{"compound": "Al1 H12 N1 Si3", "space_group": "R3m", "method": "mBJ", "remark": "doubtful", "harmonic average of the effective mass of holes over crystal directions [m_0]": 4.081}
{"compound": "Hf3 O8 W1", "space_group": "P4̄m2", "method": "DFT (r2SCAN)", "density of states N(E) averaged over approximately EF ± 0.4 eV [states/eV per atom]": 0.307}
{"compound": "Hg2Ge2PAs3", "space_group": "Pc", "method": "ωB97X", "remark": "doubtful: it includes the strain energy of another functional's geometry", "configurational energy relative to the ordered C2 structure containing 50% unlike pairs [meV per atom]": 1.037}
{"compound": "Al5 Ge1 Ru6", "space_group": "Cmmm", "method": "DFT-PBEsol", "formation energy per atom [eV atom⁻¹]": -0.59}
{"compound": "ScPtAuCu", "space_group": "Pmmm", "system": "+0.75% biaxial strain in the (001) plane", "method": "DFT (r2SCAN)", "unit-cell parameter b [angstrom]": 3.979, "density [g cm⁻³]": 12.98, "nearest-neighbor distance averaged over all atoms [angstrom]": 2.795, "d_min(Cu–first shell) [angstrom]": 2.795, "longest center-to-vertex distance in the Cu coordination polyhedron [angstrom]": 2.857, "strain component in the direction normal to (001) [%]": -1.163}
{"compound": "fct CoPt", "system": "+0.5% axial strain in the [001] direction", "method": "DFT-PBEsol", "lattice constant a [angstrom]": 2.652, "cell length c [angstrom]": 3.687, "density [g cm⁻³]": 16.27, "nearest-neighbor distance averaged over all atoms [angstrom]": 2.630, "d_min(Pt–first shell) [angstrom]": 2.630, "longest center-to-vertex distance in the Pt coordination polyhedron [angstrom]": 2.652, "measured": "unstrained CoPt (P4/mmm): a = 2.691, c = 3.684 Å (diffraction); unstrained CoPt (phase not stated): density = 15.7 g/cm³ (X-ray density)"}
{"compound": "Cs2HfBr5I", "space_group": "I4mm", "system": "-2% biaxial strain in the (110) plane", "method": "DFT (r2SCAN)", "V/N [Å³ per atom]": 37.5}
{"compound": "C5 Mo1 Si2 Ti2", "space_group": "P3m1", "system": "P3m1 atomic arrangement with 12% mixed pairs", "method": "vdW-DF3-opt1", "remark": "doubtful: it includes the strain energy of another functional's geometry", "configurational energy relative to the ordered P3m1 structure containing 25% unlike pairs [meV per atom]": 11.32}
{"compound": "Ta4OsFe3", "space_group": "P4/mmm", "method": "PET-OMat-S (machine-learned potential)", "formation energy per atom [eV atom⁻¹]": -0.21}
{"compound": "Ba1 O6 Pb1 Sn2", "space_group": "Pmm2", "system": "ε_biax = -4.5% in the (010) plane, all other strains zero", "method": "DFT-PBEsol", "remark": "doubtful", "harmonic average of the effective mass of holes over crystal directions [m_0]": 1.405}
{"compound": "potassium uranate", "space_group": "Cmmm", "method": "DFT-PBEsol", "bulk modulus B0 [GPa]": 39}
{"compound": "Mg4 Se1 Te4 Zn1", "space_group": "I4̄m2", "method": "DFT-PBEsol", "bulk modulus B0 [GPa]": 41}
{"compound": "Mg1 Se5 Te2 Zn6", "space_group": "R3m", "system": "(0001) biaxial strain, ε = -1.6%", "method": "DFT (r2SCAN)", "lattice constant a [angstrom]": 4.055, "cell length c [angstrom]": 71.79, "density [g cm⁻³]": 5.198, "nearest-neighbor distance averaged over all atoms [angstrom]": 2.489, "d_min(Te–first shell) [angstrom]": 2.563, "longest center-to-vertex distance in the Te coordination polyhedron [angstrom]": 2.668}
{"compound": "C2 Ga1 W3", "space_group": "P6₃/mmc", "method": "DFT (LDA)", "density of states N(E) averaged over approximately EF ± 0.4 eV [states/eV per atom]": 0.582}
{"compound": "Al4 Nb2 Nd1", "space_group": "I4/mmm", "method": "hybrid DFT (HSE06)", "net spin moment [Bohr magnetons per atom]": 0.50}
{"compound": "Hf1 S2 Se1 Te3 Zr2", "space_group": "P1", "method": "PET-MAD-S 1.6 (machine-learned potential)", "remark": "doubtful: it includes the strain energy of another functional's geometry", "formation energy per atom [eV atom⁻¹]": -1.39}
{"compound": "Ag1 Cl12 Sb2", "space_group": "P1̄", "method": "vdW-DF2", "V/N [Å³ per atom]": 28.0}
{"compound": "Fe1 Ni4 Sn1 Zn2", "space_group": "P4/mmm", "method": "hybrid DFT (HSE06)", "remark": "not the ground state", "density of states N(E) averaged over approximately EF ± 0.2 eV [states/eV per atom]": 0.287, "spin polarization around the Fermi energy [%]": -22.08, "maximum local spin moment [μB]": 3.482}
{"compound": "Sc3Ir2Mg3", "space_group": "P-62m", "method": "DFT-PBEsol", "bulk modulus B0 [GPa]": 92}
{"compound": "Pt7 Sn1", "space_group": "Fm3̄m", "method": "DFT (r2SCAN)", "lattice constant a [angstrom]": 7.974, "density [g cm⁻³]": 19.44, "nearest-neighbor distance averaged over all atoms [angstrom]": 2.819}
{"compound": "Ga1 S1 Te1 Tl1", "space_group": "P3m1", "system": "ε_biax = +3% in the (0001) plane, all other strains zero", "method": "r2SCAN+D4", "calculated band gap Eg [eV]": 0.00}
{"compound": "Pd5Pt", "space_group": "P-62m", "method": "DFT (LDA)", "density of states N(E) averaged over approximately EF ± 0.2 eV [states/eV per atom]": 2.212}
{"compound": "Hg4SSe2Te", "space_group": "R3m", "method": "Stillinger-Weber (force field)", "min. optical phonon freq. at Γ (imag. as negative) [1/cm]": 30.19}
{"compound": "Ag2 S4 Sc1 Tl1", "space_group": "I4̄", "method": "PET-OMat-S (machine-learned potential)", "V/N [Å³ per atom]": 25.4}